Calculated properties

LDA gives a sheet of In2SeS (-1.2% biaxial strain in its plane) a strain-induced change in total energy of 2.683 meV atom⁻¹ and an average in-plane stress (tensile positive) of -1.014 N/m.
GFN1-xTB (tight binding) predicts that 4H-Ge has a volume of 24.4 Å³/atom. Experimentally, Ge (Fd-3m) has a volume of 22.64 Å³/atom (298 K, diffraction).
PBE+D3(BJ) gives Sn3ZnO4 [P-1] a volume of 17.3 Å³/atom.
PBEsol gives BaPSe3 [P21/c, monoclinic] (uniaxially strained by +0.8% along [001]) a theoretical energy gap of 2.07 eV.
PET-OMat-S (machine-learned potential) gives BaSr2Ti3O9 [P4/mmm, tetragonal] (uniaxially strained by +3% along [110]) a strain-induced change in total energy of 8.948 meV atom⁻¹ and a σ_uniaxial (tensile > 0) of 7.546 GPa.
WC predicts that In2GaAlO6 [R3, rhombohedral] (-1.6% (0001) biaxial strain) (remark: doubtful) has a directionally averaged hole effective mass (harmonic mean) of 2.078 m0.
PBEsol+D3(BJ) gives Cd3Zn3STe5 [P3m1, trigonal] a volume of 28.9 Å³/atom.
PBE+D3(BJ) predicts that KCuH3 [I4/mcm] (+2.4% uniaxial strain along [110]) (remark: doubtful: the cells may differ in a second way, such as a distortion that only some of them made, so their differences needn't come from the stated change; without LO-TO splitting) has a highest optical phonon frequency at Γ of 1575 cm-1.
PBE predicts that an atomically thin sheet of TiSeTe has an in-plane ⟨Y_2D⟩ of 54.84 N/m.
PET-OMAD-S (machine-learned potential) predicts that HfWO5 [I4mm, tetragonal] has a volume of 19.2 Å³/atom.
revTPSS predicts that Sn2GeSiO8 [Pm, monoclinic] (-0.75% (001) biaxial strain) has a CBM effective mass of 0.24 m0.
PET-OMat-S (machine-learned potential) predicts that 21R-SiC (-0.8% (0001) biaxial strain) has a volume of 10.3 Å³/atom. Experiment gives unstrained SiC (P3m1) a volume of 10.33 Å³/atom (diffraction).
rigid-ion Morse (force field) predicts that Zr3TiO8 [P-4m2, tetragonal] (P = 4 GPa) (remark: doubtful) has a volume of 10.6 Å³/atom.
MEAM (force field) predicts that Mn3Co2Ni7 [P2/m, monoclinic] has a volume of 11.3 Å³/atom.
r²SCAN gives Cd2ZnO3 [P-6m2, hexagonal] a formation energy from the elements of -1.25 eV/atom.
PBE0@PBE predicts that NaLiS2 [P63/mmc] (-0.8% uniaxial strain along [1-100]) has a theoretical minimum vertical band gap of 2.670 eV.
PBE+U gives Gd2Ni21C6 [Fm-3m, cubic] a highest spin moment of any atom of 6.900 Bohr magnetons.
PET-OMAD-S (machine-learned potential) gives WP [P-6m2] a G_H of 124.5 GPa, a polycrystalline Young's modulus (Hill) of 319.2 GPa, a C11 of 331.1 GPa, a C12 of 138.6 GPa, a C13 of 217.5 GPa and a C33 of 481.9 GPa.
PBEsol gives L21 Ni2MnSn (-1.6% (111) biaxial strain) a cell length a of 5.922 Å, a mass density of 9.313 g/cc, an average nearest-neighbour interatomic distance of 2.544 Å, a shortest Sn–X distance (X in the first shell) of 2.556 Å, a maximum distance from Sn to its first-shell neighbors of 2.591 Å and a (111) out-of-plane strain of 1.289 %. As measured, unstrained Ni2MnSn (L21, Fm-3m) has a = 6.053 Å (298 K).
PBEsol predicts that InGaZnO4 [R3m, rhombohedral] (remark: doubtful) has a directionally averaged hole effective mass (harmonic mean) of 1.008 m0.
PBE predicts that Pb4SSeTe2 [Pmm2, orthorhombic] has a maximum distance from S to its first-shell neighbors of 3.200 Å.
WC predicts that Co2NiAl4 [Cm, monoclinic] has a magnetic moment per atom of 0.10 Bohr magnetons per atom.
r2SCAN+SOC gives Y3ScRh4 [Im-3m, cubic] (constrained to the Y3ScCu4 lattice) a D(E) averaged from about 0.2 eV below to about 0.2 eV above E_F of 0.445 states/eV per atom.
r²SCAN predicts that NaLaZr2O6 [P4/mmm] (at 12 GPa) has a theoretical energy gap of 3.88 eV.
SCAN predicts that Pb3HfTi2O9 [Cmmm, orthorhombic] has a theoretical energy gap of 2.49 eV.
PBE predicts that an atomically thin sheet of VNbS4 has a work function Φ of 5.92 eV.
PBE predicts that BaZrFe4P4 [C2/m, monoclinic] (+0.8% (100) biaxial strain) has a D(E) averaged from about 0.2 eV below to about 0.2 eV above E_F of 0.626 states/eV per atom, a strain-induced change in total energy of 1.537 meV atom⁻¹ and an average in-plane stress (tensile positive) of 2.055 GPa.
HSE06 predicts that cubic HfO2 (P = 3 GPa) has a theoretical energy gap of 5.45 eV. When HfO2 (phase not stated) at ambient pressure is measured, the band gap is 5.8 eV (approximate value).
PBE0@PBE gives HfSe2 [I-42d, tetragonal] a theoretical minimum vertical band gap of 3.963 eV. Experiment gives HfSe2 (1T, P-3m1) a smallest direct gap of 2.02 eV (reflectivity).
PBE gives L10 ZnPd [P4/mmm, tetragonal] an ab-plane ρ × λ of 15.34 10⁻¹⁶ Ω m² and a bulk resistivity × MFP, c direction of 7.575 10⁻¹⁶ Ω m².
PBE gives Ho2CoGa6Si4 [R-3m] a formation energy from the elements of -0.28 eV/atom.
PET-OMat-S (machine-learned potential) gives FeSi-type RuSi [P213] (+3% uniaxial strain along [111]) a strain-induced change in total energy of 10.99 meV atom⁻¹ and a σ_uniaxial (tensile > 0) of 8.570 GPa.